First-principles data

We ran r²SCAN+D3(BJ) on orthorhombic GeS2 (No. 72) and found that its volume is 26 Å^3/atom. Experimentally, GeS2 (I-42d) has a volume of 22.88 Å³/atom (diffraction).